First-principles data

Crystal & Symmetry & Case & experiment & Method & Remark & Volume [Å³/atom] \\
\hline
Y$_4$CoCuS$_2$ & Amm2 & -1.5% biaxial strain in the (001) plane & - & WC & - & 20.0 \\
Ti3V2N4 & C2/m & at 4 GPa & - & TM & - & 9.8 \\
GaPO4 & I41/a & at 6 GPa & GaPO4 (P3121) at ambient pressure: volume 12.60 Å³/atom (173 K, diffraction) & r2SCAN meta-GGA & - & 10.0 \\
Ti2FeCo & P4/mmm & - & - & mBEEF & doubtful & 13.1 \\
Hf$_2$Ni$_3$CuAl$_2$ & P3m1 & - & - & r2SCAN meta-GGA & - & 14.3 \\
BeMgHgSe$_3$ & Cm & - & - & MACE-MPA-0 (machine-learned potential) & - & 24.5 \\
FePSe & P2$_1$/c & +0.75% uniaxial strain along [001] & - & r2SCAN meta-GGA & - & 14.5 \\
Zr$_3$W$_2$ & I4/mmm & - & - & BLYP & - & 20.7 \\